With LDA (VWN), we obtain for intermetallic NbWCo₆ [P-6m2] (+2.4% (0001) biaxial strain, out-of-plane dimension fixed) a mean density of states in a window of roughly ±0.2 eV centred on E_F of 1.012 states/eV per atom.
Calculations on CsCl-type ScPt with PBEsol yield a lattice parameter a of 3.258 Å, a density ρ of 11.52 g cm⁻³ and an average nearest-neighbour interatomic distance of 2.822 Å. Measurements on it find a = 3.268 Å.
Calculations on intermetallic Pd₂AgSn₂ [P3m1] with PBEsol yield a lattice parameter a of 4.431 Å, a unit-cell parameter c of 5.605 Å, a density ρ of 9.725 g cm⁻³ and an average nearest-neighbour interatomic distance of 2.692 Å.
With r2SCAN, we obtain for AlInGa6Sb6As2 [Imm2] (-0.8% uniaxial strain along [010]) a lattice parameter a of 8.612 Å, a length of lattice vector b of 8.540 Å, a unit-cell parameter c of 12.23 Å, a density ρ of 5.321 g cm⁻³, an average nearest-neighbour interatomic distance of 2.591 Å and a smallest first-neighbour distance of antimony of 2.620 Å.
Calculations on the hafnium tantalum tungsten nitride Hf₃Ta₂WN₆ [P-6] (ε_[1-100] = +2.4%, uniaxial) with MACE-MPA-0 (machine-learned potential) yield a volume per atom of 11.7 Å³/atom.
With r2SCAN, we obtain for the indium gallium phosphide InGaP₂ [P3m1] a volume per atom of 22.9 Å³/atom.
With PBEsol, we obtain for Mn2FePd3 [Cmmm] (+5.4% shear strain between [100] and [001]) a magnetic moment per atom of 1.94 μB per atom.
With PBEsol, we obtain for Si₂CGe [Pmn2₁] (+1.5% (001) biaxial strain, out-of-plane dimension fixed) a mean density of states in a window of roughly ±0.2 eV centred on E_F of 0.180 states/eV per atom and an average in-plane stress (tensile positive) of 4.659 GPa.
Calculations on hexagonal GeO₂ (+2.4% (0001) biaxial strain, out-of-plane dimension fixed) with LDA yield a computed electronic band gap of 3.25 eV. Experiment gives unstrained GeO2 (hexagonal, quartz type, P3121) a band gap of 6.6 eV.
With PBEsol, we obtain for GeSiO₄ [Cmmm] (+2% isotropic strain within the (001) plane) a wavenumber of the lowest-lying optical phonon at the Brillouin zone centre (negative if imaginary) of 182.0 cm-1.
Calculations on M'-YTaO₄ (-0.8% isotropic strain within the (001) plane) with PBEsol yield a strain-induced change in total energy of 1.530 meV atom⁻¹ and an average in-plane stress (tensile positive) of -2.583 GPa.
With AM05, we obtain for wurtzite ZnTe (from an initial WZ structure) a volume per atom of 28.1 Å³/atom. When it is measured, the volume is 27.59 Å³/atom (diffraction).